Computed values

Formula & Space group & Functional & Volume [Å³ per atom] & experiment \\
\hline
Ni$_{2}$LaP$_{2}$ & I4/mmm, No. 139 & PET-OMAD-S (machine-learned potential) & 14.9 & volume 15.47 Å³/atom (diffraction) \\
Ga$_{2}$PSb & P3m1, No. 156 & r2SCAN+D4 & 24.1 & - \\